Calculated properties

ordered Rb2PdAs1.5P0.5 (Pm, monoclinic) was studied in rev-vdW-DF2, where its volume equals 30.1 Å³/atom.

CdSiF6 (R-3, rhombohedral) (biaxially strained by +2% in the (10-10) plane) was studied in DFT (PBEsol), where its volume equals 13.1 Å³/atom.

Ga4N3P (Cm, monoclinic) was studied in DFT (PBEsol), where its volume equals 13.3 Å³/atom.

Within DFT (PBEsol), VMo (Pm-3m, cubic) (1/1 SL) is found to have a volume of 14.0 Å³/atom.

Within LAK, Hg2ZnSeTe2 (I-4m2) is found to have a volume of 33.1 Å³/atom.

Within MS0, Fr4AuBr3 (Cmmm, orthorhombic) is found to have a volume of 51.4 Å³/atom.

Within r2SCAN meta-GGA, HfZr4Au (P4/mmm) is found to have a volume of 22.0 Å³/atom.

Ga4Cd (C2/m, monoclinic) was studied in PET-OMat-S (machine-learned potential), where its volume equals 21.0 Å³/atom.

ordered Ga0.5Al0.5P0.25Sb0.5As0.25 (C2, monoclinic) was studied in HSE06 hybrid DFT, where its volume equals 25.1 Å³/atom.

Within PET-OMat-S (machine-learned potential), CaZnAsN (P4/nmm, tetragonal) is found to have a volume of 17.8 Å³/atom.

Within r²SCAN+D3(BJ), GaAlTeSSe (P1) is found to have a volume of 25.9 Å³/atom.

Within PET-OMat-S+D3(BJ) (machine-learned potential), K2Se (potassium selenide) (Pnma, orthorhombic) is found to have a volume of 32.9 Å³/atom. As measured, K2Se (Fm-3m) has a volume of 37.69 Å³/atom (diffraction).

Within SG4, Hf2SiO (P63/mmc, hexagonal) is found to have a volume of 14.2 Å³/atom.

CuAg2C3N3S3 (Cm, monoclinic) (biaxially strained by +3.6% in the (001) plane) was studied in r2SCAN meta-GGA, where its volume equals 21.7 Å³/atom.

YNbN2 (P63/mmc, hexagonal) (biaxially strained by +1.5% in the (0001) plane) was studied in optB86b-vdW, where its volume equals 12.4 Å³/atom.

full-Heusler LuPd2Sn was studied in r²SCAN+SOC, where its volume equals 18.5 Å³/atom. In experiments on it, the volume is 18.34 Å³/atom (diffraction).

B3As2Sb (I-4m2, tetragonal) (at p = 10 GPa) was studied in r2SCAN meta-GGA, where its volume equals 14.1 Å³/atom.

Within r²SCAN+D3(BJ)-ATM, TiAg (P4/mmm, tetragonal) is found to have a volume of 16.6 Å³/atom. When it is measured, the volume is 17.17 Å³/atom (diffraction).

Within DFT (PBEsol), AlCo2Ni (P4/mmm) is found to have a volume of 11.0 Å³/atom.

BaRhIrGa2 (I-4m2, tetragonal) was studied in DFT-LDA, where its volume equals 19.2 Å³/atom.

Within SCAN+rVV10, ordered In0.4Ga0.6As0.8Sb0.2 (I-4m2, tetragonal) is found to have a volume of 25.8 Å³/atom.

Within rigid-ion Morse (force field), Ba2SnO4 (barium orthostannate) (Fddd, orthorhombic) is found to have a volume of 20.8 Å³/atom. As measured, Ba2SnO4 (I4/mmm) has a volume of 16.17 Å³/atom (diffraction).

Within HSE06 hybrid DFT, AgGaGeS4 (AGGS) (I-4, tetragonal) is found to have a volume of 23.1 Å³/atom.

GaB2N2P (P3m1, trigonal) was studied in r²SCAN+D3(BJ), where its volume equals 10.6 Å³/atom.